First-principles data

Within HSE03, cubic cadmium mercury selenide (Cd$_3$HgSe$_4$) (Pm$\bar{3}$m, no. 221) (remark: doubtful: the cell and its end members may not have kept one structure) is found to have an energy relative to the composition-weighted average of CdSe and HgSe in their Fm$\bar{3}$m forms of 1.820 meV/atom.

Within HSE06, orthorhombic magnesium zinc oxide (MgZnO$_2$) (Pmmn, no. 59) (ε$_{biax}$ = +1.5% in the (100) plane) is found to have a computed VBM–CBM gap of 4.09 eV. Measurements on Mg0.5Zn0.5O (alloy) find a band gap of 4.5 eV (film, metastable solid solution).

LaAg5 (F-43m) was studied in vdW-DF-cx, where its minimum optical phonon frequency ω$_{min}$ at the Γ point (imaginary modes negative) equals 58.59 cm^-1.

Br₄K₂NaRb (P2/m) (+3% biaxial strain parallel to (001), zero out-of-plane strain) was studied in PBEsol, where its static dielectric constant ε$_0$ equals 10.5.

rhombohedral sodium lithium phosphide (NaLi$_2$P) (R3m, no. 160) was studied in PBEsol, where its ρ equals 1.471 g/cm3, its average nearest-neighbour interatomic distance equals 2.542 angstrom, its unit-cell edge length a equals 4.251 angstrom, its c-axis lattice parameter equals 14.68 angstrom and its P-site bond length averaged over the 10 nearest neighbours equals 2.742 angstrom.

monoclinic Ag$_2$S$_4$SiZn (Pc, no. 7) was studied in PBEsol, where its minimum optical phonon frequency ω$_{min}$ at the Γ point (imaginary modes negative) equals 36.44 cm^-1, its ⟨ε$_∞$⟩ equals 6.815 and its n$_∞$ (orientational average) equals 2.611.

HgBiOS (C2) was studied in MACE-MPA-0 (machine-learned potential), where its average volume per atom equals 22.9 Å3/atom.

Within PBEsol, tetragonal Co-Zn compound Co$_4$Zn (I4/m, no. 87) (at 16 GPa) is found to have an average volume per atom of 10.1 Å3/atom.

antiperovskite InNTi$_3$ was studied in PBEsol+DMFT, where its computed VBM–CBM gap equals 0.00 eV.

rhombohedral Al$_4$AsPSb$_2$ (R3m, no. 160) was studied in CAM-B3LYP+SOC (remark: without LO-TO splitting), where its highest Γ-point phonon frequency equals 439 cm^-1.

cubic Mg-Sc-Ir-Ni compound MgScIrNi (F$\bar{4}$3m, no. 216) (same cell size and shape as MgScIrRh) was studied in r2SCAN+SOC, where its net spin moment equals 0.04 μB/atom.

Within GFN1-xTB (tight binding), In3Ga4P4As3 (R3m) (remark: without LO-TO splitting) is found to have a highest Γ-point phonon frequency of 345 cm^-1.

Within HSE06, In3AlP4 (I-42m) (-1.6% biaxial strain in the (100) plane) is found to have a computed smallest direct gap of 2.029 eV. Measurements on In3AlP4 (alloy, P63mc) find a band gap of 2.05 eV (nanostructure, 300 K, cathodoluminescence).

Within revTPSS, cubic Sn-Pb compound Sn$_3$Pb$_5$ (P$\bar{4}$3m, no. 215) is found to have a formation energy of 0.29 eV per atom.

cubic Ta (elemental tantalum) (Im$\bar{3}$m, no. 229) was studied in MACE-MPA-0 (machine-learned potential), where its average volume per atom equals 18.3 Å3/atom. Experimentally, Ta (Im-3m) has a volume of 18.01 Å³/atom (diffraction).

Within LDA, ZrTaV10 (C2/m) is found to have a DOS within ~0.4 eV of E$_F$ of 1.631 states/eV per atom.

monoclinic AsBaO$_8$PZr (Cm, no. 8) was studied in r²SCAN (remark: doubtful: the cell and its end members may not have kept one structure), where its energy relative to the composition-weighted average of BaZrAs$_2$O$_8$ and BaZrP$_2$O$_8$ in their C2/m forms equals 3.297 meV/atom.

rhombohedral Mg$_2$STe$_4$Zn$_3$ (R3m, no. 160) was studied in PBEsol, where its computed VBM–CBM gap equals 0.41 eV.

Within HSE06, tetragonal AtCd$_2$P (I$\bar{4}$2d, no. 122) is found to have a unit-cell edge length a of 6.528 angstrom, a c-axis lattice parameter of 12.62 angstrom, a ρ of 5.753 g/cm3, an average nearest-neighbour interatomic distance of 2.663 angstrom and a mean P–neighbor distance (4 nearest neighbors) of 2.485 angstrom.

Within r²SCAN, trigonal As$_2$Ga$_3$N (P3m1, no. 156) ((10$\bar{1}$0) in-plane biaxial strain of +2.4%, no out-of-plane cell relaxation) (remark: without LO-TO splitting) is found to have a highest Γ-point phonon frequency of 554 cm^-1.

monoclinic tantalum bismuth oxide (TaBiO$_5$) (C2/c, no. 15) was studied in PBEsol, where its electron effective mass equals 1.40 m0.

tetragonal cesium rubidium telluride (CsRbTe) (P4/nmm, no. 129) (ε$_{biax}$ = +3% in the (001) plane) was studied in PBEsol, where its static dielectric constant ε$_0$ equals 6.5.

Within r2SCAN+D3(BJ)-ATM, CaIn2O4 (Cmcm) is found to have a formation energy of -2.29 eV per atom.

Ni3In2Ag (P6/mmm) was studied in PBEsol, where its minimum optical phonon frequency ω$_{min}$ at the Γ point (imaginary modes negative) equals 19.33 cm^-1.

Within HSE06+BSE, delafossite LaCuO2 (R-3m) (+1% uniaxial strain along [11-20]) (remark: doubtful) is found to have an E$_b$ (lowest direct exciton) of 0.677 eV, an excitation energy of the lowest-lying bright excitonic state of 3.216 eV and a refractive index at 589 nm including excitonic effects of 2.296.

Within HSE06, YVO4 (P4/nbm) is found to have a computed VBM–CBM gap of 3.74 eV. As measured, YVO4 (I41/amd) has a band gap of 3.5 eV.

monoclinic AuClI$_2$Rb$_4$ (P2/m, no. 10) was studied in r2SCAN+D3(BJ)-ATM+SOC, where its formation energy equals -1.55 eV per atom.

monoclinic GeSi$_3$Ti$_2$W$_2$ (Pm, no. 6) was studied in WC, where its DOS within ~0.2 eV of E$_F$ equals 0.484 states/eV per atom.

Within HSE06, trigonal calcium magnesium copper arsenide (Ca$_3$Mg$_2$Cu$_2$As$_4$) (P$\bar{3}$m1, no. 164) is found to have an electron effective mass of 0.39 m0.

Within MS2, tetragonal HgNa$_2$SiTe$_4$ (I$\bar{4}$2m, no. 121) is found to have an electron effective mass of 0.16 m0.

orthorhombic Al$_3$As$_2$InP$_2$ (Pmm2, no. 25) was studied in GFN1-xTB (tight binding), where its average volume per atom equals 22.7 Å3/atom.

rhombohedral ClO$_3$Tl (R3m, no. 160) was studied in PBEsol, where its average volume per atom equals 16.8 Å3/atom.